Formula	Symmetry	Theory	Result	measured
TiAl3-type Pt3V	-	DFT-LDA	formation energy from the elements -0.48 eV atom⁻¹	formation enthalpy -110 kJ/mol (direct synthesis calorimetry at 1473 K)
CdLi2STe	P3m1	DFT (PBEsol)	theoretical minimum direct band gap 1.562 eV	-